DFT results

GGA-PBEsol run on pyrite-type germania, at 3 GPa finished: lowest optical phonon at the zone centre (negative if imaginary) = 179.1 cm⁻¹
GGA-PBEsol run on Nb2V2GeSi (P4mm), on the lattice of Hf2V2GeSi finished: mean distance to the nearest neighbour = 2.609 Å, mean distance from the Nb site to its first shell of neighbours = 2.908 Å
GGA-PBEsol run on calcium nitride hydride (Ca2NH) (P-3m1), -3% uniaxial strain along [0001] finished: volume = 15.3 Å³ per atom [experimental value: unstrained Ca2NH (Fd-3m): volume 16.28 Å³/atom (293 K, diffraction)]
GGA-PBEsol run on Ga4PAs2Sb (P3m1) finished: elastic constant C44 = 31.79 GPa, Poisson's ratio (Hill average) = 0.259, Vickers hardness (empirical estimate) = 5.693 GPa, longitudinal speed of sound in a polycrystal = 4.742 km/s, transverse speed of sound in a polycrystal = 2.705 km/s, elastic Debye temperature = 312.8 K
GGA-PBEsol run on Mg2ZnO3 (P-3m1), +2% biaxial strain in the (0001) plane, other dimensions held finished: energy relative to the unstrained cell = 7.916 meV/atom, mean in-plane stress, positive in tension = 5.693 GPa
MACE-MPA-0+D3(BJ) (machine-learned potential) run on AlGaIn2Se6 (Cm) finished: volume = 24.3 Å³ per atom
WC run on Nb4AlC3 (P63/mmc), at 8 GPa finished: calculated band gap = 0.00 eV [experimental value: Nb4AlC3 (Ti4AlN3 type, P63/mmc) at ambient pressure: band gap 0 eV (metallic, no gap)]
GGA-PBEsol run on AuSi2N3 (Cmc2_1), +1.2% biaxial strain in the (100) plane finished: volume = 11.4 Å³ per atom
PBE+D3(BJ) run on ZrSSe (P3m1) finished: elastic constant C44 = 13.50 GPa
PET-OMAD-S+D3(BJ) (machine-learned potential) run on wurtzite indium(III) antimonide, -1.5% biaxial strain in the (0001) plane finished: volume = 32.7 Å³ per atom [experimental value: unstrained InSb (F-43m): volume 33.85 Å³/atom (diffraction)]
GGA-PBE run on AlGa2Sb3 (P3m1) finished: bulk modulus = 46 GPa
LDA run on HgCd5Se5Te (P3m1) finished: formation energy = -0.43 eV per atom
GGA-PBEsol run on PdTe2, sheet, +2% biaxial strain in its plane finished: electron affinity = 4.02 eV
rev-vdW-DF2 run on SnCsBrI2 perovskite (P4/mmm), -1.5% biaxial strain in the (001) plane finished: mean in-plane stress, positive in tension = -0.737 GPa
MACE-MPA-0 (machine-learned potential) run on GdAg3B (Pm-3m) finished: lowest optical phonon at the zone centre (negative if imaginary) = -63.57 cm⁻¹
GGA-PBE run on TiSi (Cmmm) finished: density of states within about 0.2 eV of the Fermi level = 0.591 states/eV per atom